Computed values

Q: What does DFT-LDA give for Heusler MnNi2Al?
A: The net spin moment is 1.0 μB per atom.

Task: estimate the DFT (PBE) result for CsNa2BO3 [Pmmn].
Answer: cell volume per atom 15 Å3/atom
Experimentally, CsNa2BO3 (Pmmn) has a volume of 14.52 Å³/atom (diffraction).

Task: estimate the r2SCAN meta-GGA result for SrAlSnH [P3m1, no. 156].
Answer: computed smallest valence-to-conduction band gap at the same k-point 1.491 eV

Q: What does DFT (PBEsol) give for Sn3SiGe4 [P-43m]?
A: The cell volume per atom is 27 Å3/atom.

Task: estimate the DFT (PBE) result for the neutral Ni_Hf defect in HfPdNi2Ge2 [P4mm, no. 99] (24-atom cell).
Answer: N(E) within ~0.4 eV of EF 0.713 states/eV per atom

Q: What does r2SCAN meta-GGA give for Cl substituting for O in Cr2O3 [R-3c] (1 in 24) (remark: doubtful: it includes the strain energy of another functional's geometry)?
A: The energy of substitution is 5.5 eV.

Q: What does DFT (PBE) give for Ga2AlP2Sb (100) [I-4m2, no. 119] (4.1 Å film)?
A: The mean nearest-neighbor separation is 2.364 Å, the slab thickness between the outermost nuclei is 3.881 Å and the shortest interatomic distance is 2.297 Å.

Q: What does MS2 give for the (10-10) surface of NiAs-type VP [P63/mmc] (8.1 Å film) (remark: doubtful)?
A: The N(E) within ~0.2 eV of EF is 0.444 states/eV per atom, the near-EF spin polarization is 37.95 % and the largest atomic spin magnetic moment is 1.296 μB.

Task: estimate the PBE+D3(BJ) result for a 2D form of TiSnSe4 [P2_1/m, no. 11] (1 layer).
Answer: E_form -0.6 eV per atom

Q: What does DFT (PBE) give for MnBiSe2I [C2/m, no. 12] (remark: doubtful: it includes the strain energy of another functional's geometry)?
A: The E_form is -0.4 eV per atom.

Q: What does DFT (PBE) give for SnO2 [P6422]?
A: The cell volume per atom is 23 Å3/atom.
Experiment gives SnO2 (P42/mnm) a volume of 11.91 Å³/atom (diffraction).

Task: estimate the PBE+D3(BJ) result for a 2D form of TaPbPCl [P3m1, no. 156] (3 layers).
Answer: N(E) within ~0.2 eV of EF 0.353 states/eV per atom